DFT results

monoclinic KAg3S2 [C2/m, no. 12] by r2SCAN+rVV10 → modulus of rigidity 14 GPa, elastic modulus (E) 39 GPa
γ-silicon nitride [Fd-3m, no. 227] by PBE → modulus of rigidity 247 GPa, elastic modulus (E) 579 GPa [experiment: shear modulus = 148 GPa (γ, spinel, nanoindentation), Young's modulus = 583.8 GPa (cubic spinel (gamma), ceramic, Brillouin scattering)]
tetragonal VMo9 [P4/m, no. 83] by r2SCAN → modulus of rigidity 118 GPa, elastic modulus (E) 308 GPa
CrO(OH) [Pmn21] by r2SCAN+U → modulus of rigidity 115 GPa, elastic modulus (E) 286 GPa
rhombohedral CeMgF6 [R-3, no. 148] by r2SCAN+U → modulus of rigidity 17.5 GPa, elastic modulus (E) 31.3 GPa
cubic Ru2SiS4 [Fd-3m, no. 227] by r2SCAN → modulus of rigidity 52 GPa, elastic modulus (E) 137 GPa
fcc thorium, no spin by r2SCAN → modulus of rigidity 42 GPa, elastic modulus (E) 100 GPa [experiment: Th (fcc, Fm-3m): shear modulus = 27.9 GPa, Young's modulus = 72.4 GPa]
Li3BN2 [P42/mnm] by r2SCAN → modulus of rigidity 51.6 GPa, elastic modulus (E) 126 GPa
orthorhombic indium oxyhydroxide [Pmn21, no. 31] by PBE → modulus of rigidity 60 GPa, elastic modulus (E) 153 GPa
orthorhombic Ba2BiInTe5 [Cmc21, no. 36] by r2SCAN+rVV10 → modulus of rigidity 17 GPa, elastic modulus (E) 44 GPa
tetragonal Gd2MgSb4 [P-4m2, no. 115] by r2SCAN+rVV10 → modulus of rigidity 36 GPa, elastic modulus (E) 89 GPa
monoclinic Mg2BN2H [C2/m, no. 12] by r2SCAN → modulus of rigidity 14 GPa, elastic modulus (E) 38 GPa